Ta2CoAl3 (No. 194), neutral vacancy on the Al sublattice (VAl), 36-site supercell, all Δμ = 0 relative to the elemental phases / r2SCAN+rVV10 / E_f: 3.3 eV
Y4Ge2N (001) (No. 139), slab thickness = 15.1 Å / r2SCAN+rVV10 / average DOS within approximately ±0.2 eV of the Fermi level: 0.598 states/eV per atom
LiPtPd2 (No. 65) / r2SCAN / Debye temperature from elastic constants: 302.5 K
NbSiSe (No. 129), nanosheet, 3L / rVV10 / work function φ: 4.7 eV
Cs2PbZn2S4 (C2/m), Sb substituting for S (3-fold site), 1 in 12 / r2SCAN / substitution energy: 2.7 eV
CaO (P63/mmc), (0001) surface, 9.5 Å film / r2SCAN / ionisation energy: 4.6 eV
Bi4P3Se (No. 6) / PBEsol / unit cell dimension b: 3.968 Å / ρ_calc: 8.225 g cm⁻³ / average nearest-neighbour interatomic distance: 2.773 Å / average distance between Bi and its 6 nearest neighbours: 2.953 Å
TiV6Mn2 (C2/m), (100) surface, 4.4 Å film / r2SCAN+rVV10 (remark: doubtful) / average DOS within approximately ±0.2 eV of the Fermi level: 0.882 states/eV per atom / spin polarisation in the vicinity of the Fermi level: 1.15 % / maximum site-projected spin moment: 3.983 μ_B
HfMnIr2Co2Al2 (No. 115), Ga incorporated on the Al sublattice (GaAl) (8-fold site), site fraction 1/8 / PBEsol / average DOS within approximately ±0.4 eV of the Fermi level: 0.311 states/eV per atom / spin polarisation in the vicinity of the Fermi level: 46.23 % / net spin magnetisation per cell: 20 μ_B / maximum site-projected spin moment: 3.093 μ_B
MoRh7 (No. 225) / HSE12 / average DOS within approximately ±0.4 eV of the Fermi level: 0.644 states/eV per atom
Ag2Cu2TiS4 (No. 121), Hf incorporated on the Ti sublattice (HfTi), site fraction 1/4 / WC (remark: doubtful: it includes the strain energy of another functional's geometry) / substitution energy: 0.1 eV
MgNb2S4 (100) (No. 58), slab thickness = 14.3 Å / r2SCAN+SOC (remark: doubtful: it includes the strain energy of another functional's geometry) / surface energy σ: 1.6 J/m²
Ir4Ga3Al (No. 123), neutral Al antisite on the Ga site (AlGa) (site 2 of 2), 32 atoms per supercell / MS-PBEl / average DOS within approximately ±0.4 eV of the Fermi level: 0.303 states/eV per atom
Al3GaS6 (Cm) / SevenNet-0 (machine-learned potential) / E_f: -1.0 eV/atom
SrCa2Zn2Ga2 (11-20) (No. 166), slab thickness = 9.0 Å / HSE06 / calculated band gap Eg: 0.0 eV
BaSi (barium monosilicide) (No. 62) / vdW-DF-cx (remark: doubtful: it includes the strain energy of another functional's geometry) / E_f: -0.5 eV/atom [measured: BaSi (Cmcm): formation enthalpy -100 kJ/mol, or -0.519 eV per atom (give or take 0.03, by Knudsen effusion)]
BaCuBi (No. 187), Cd incorporated on the Cu sublattice (CdCu), site fraction 1/8 / LDA / substitution energy: 0.0 eV
Ba2ZnAsSb (No. 36) / HSE06 / calculated band gap Eg: 0.6 eV
Zr2Ta4Mo2Si3Ge (No. 5) / PET-OMAD-S (machine-learned potential) / E_f: -0.5 eV/atom
Ta2CrFeRu2 (C2/m) / mBEEF (remark: doubtful: it includes the strain energy of another functional's geometry) / E_f: -0.1 eV/atom
RhNi3Al4 (110) (No. 123), slab thickness = 6.1 Å / HSEsol (remark: doubtful: the k-mesh, or the interpolation on it, may be too coarse) / work function φ: 4.9 eV
chalcopyrite CuBSe2 (110), slab thickness = 9.3 Å / LDA / conduction band minimum below the vacuum level: 4.2 eV
PbSnSSe (10-10) (No. 166), slab thickness = 4.8 Å / r2SCAN (remark: doubtful: a label or description may not fit the structure that was computed) / surface energy σ: 0.2 J/m²
TiRhPdGa (No. 119), neutral vacancy on the Ga sublattice (VGa), 32-site supercell, all Δμ = 0 relative to the elemental phases / r2SCAN / E_f: 2.2 eV
Ti3VC2N2 (No. 8) / MACE-MPA-0 (machine-learned potential) / min. optical phonon freq. at Γ (imag. as negative): 146.2 cm⁻¹
PdAgF6 (No. 2), Cl incorporated on the F sublattice (ClF) (site 1 of 6), site fraction 1/36 / PBEsol / substitution energy: 1.0 eV
Ca2CrNbO6 (010) (No. 14), slab thickness = 8.2 Å / r2SCAN (remark: not the ground state) / ionisation energy: 4.7 eV
VNi2Ge (P21/m) / r2SCAN / E_f: -0.2 eV/atom
rocksaline MgMoN2 (11-20), slab thickness = 5.8 Å / PBEsol / calculated band gap Eg: 0.0 eV
ZrMnRh2 (No. 123), neutral vacancy on the Mn sublattice (VMn), 32 atoms per supercell / PBEsol (remark: not the ground state; doubtful: the result may have an error that comes from the set-up or the analysis) / maximum site-projected spin moment: 3.816 μ_B
B2 RhGa / OFR2 / average DOS within approximately ±0.4 eV of the Fermi level: 0.455 states/eV per atom
Ba4NiO6 (No. 167) / r2SCAN+rVV10 / calculated largest gap near EF: 1.245 eV / calculated HOMO-LUMO energy gap ΔEHL: 1.245 eV